- SnSi4C3Ge2 (P3m1): PET-MAD-S 1.6 (machine-learned potential) bulk modulus B 119 GPa
- Li4Cl3Br (C2/m), +2.4% biaxial strain in the (010) plane: DFT-PBEsol calculated band-gap energy 5.13 eV
- spinel CoFe2O4 (Fd-3m): MACE-MPA-0 (machine-learned potential) atomic volume 11.4 A^3/atom
- ZrRh (Pm-3m): DFT-PBEsol bulk modulus B 181 GPa
- EuPdRuAs2 (P4/nmm): MACE-MPA-0 (machine-learned potential) lowest zone-center optical phonon frequency (negative if imaginary) 55.35 1/cm
- SnGe2O6 (C2), -1% (010) biaxial strain: MACE-MPA-0 (machine-learned potential) atomic volume 15.5 A^3/atom
- Mo2Co (Fm-3m), P = 1.5 GPa: DFT-PBEsol average DOS within approximately ±0.2 eV of the Fermi level 1.259 states/eV per atom
- SnPbSi2Ge4 (I-4), +1% (001) biaxial strain: DFT-PBEsol atomic volume 25.6 A^3/atom
- rock-salt GaN (Fm-3m): PBE+D3 atomic volume 9.7 A^3/atom; vs experiment: GaN (P63mc): volume = 11.52 Å³/atom (diffraction)
- ordered MoS1.5Se0.5, free-standing 2D crystal: HSE06@PBE calculated minimum direct energy gap 2.307 eV
- Sr2TiSnO6 (I4/m), in the unit cell of Sr2HfSnO6: DFT-PBE lowest zone-center optical phonon frequency (negative if imaginary) -44.16 1/cm, average ε∞ 5.183, n_avg (long-wavelength limit, mean over directions) 2.277, optical anisotropy Δn (ne − no) 0.014
- LaFe6Co6B6 (R-3m): DFT-PBE lattice constant a 9.490 Å, cell length c 7.467 Å
- NbMoO5 (I4mm): DFT-r2SCAN (remark: doubtful) cell length c 9.317 Å, mean bond length between the Nb site and its 5 nearest neighbours 1.927 Å
- GaSb (P4/mmm), in the unit cell of AlSb: DFT-PBEsol (remark: without LO-TO splitting) highest phonon wavenumber at q = 0 (without LO–TO splitting) 122 1/cm; vs experiment: unstrained GaSb (zinc blende, F-43m): highest zone-centre phonon = 225.6 cm⁻¹ (Raman scattering)
- HfSi5Ge6 (P3m1): DFT-PBEsol atomic volume 22.4 A^3/atom
- LuTaO4 (Pc): DFT-PBEsol (remark: doubtful) average electron effective mass 1.44 m0
- NbOCl3 (P42/mnm): r2SCAN+D3(BJ) atomic volume 22.6 A^3/atom; vs experiment: volume = 23.40 Å³/atom (diffraction)
- wurtzite SiC, B4-type starting model: DFT-PBE energy per atom referenced to the R3m structure 2.74 meV/atom
- TaNbP2 (Imm2): PET-MAD-S 1.6+D3(BJ) (machine-learned potential) (remark: without LO-TO splitting) highest phonon wavenumber at q = 0 (without LO–TO splitting) 373 1/cm
- In5AlP6 (P3m1): GFN1-xTB (tight binding) bulk modulus B 68 GPa
- ordered Hf0.5Ti0.5Se5, free-standing 2D crystal: DFT-PBEsol vacuum work function 4.71 eV
- ordered Sn0.1Ge0.9 (R3m): SevenNet-0 (machine-learned potential) formation enthalpy 0.02 eV atom⁻¹
- ZrW4Ti3Si8 (Pm), +1.5% uniaxial strain along [100], other dimensions held: DFT-PBE calculated band-gap energy 0.00 eV
- SnGe2SiO8 (Immm): DFT-r2SCAN average electron effective mass 0.29 m0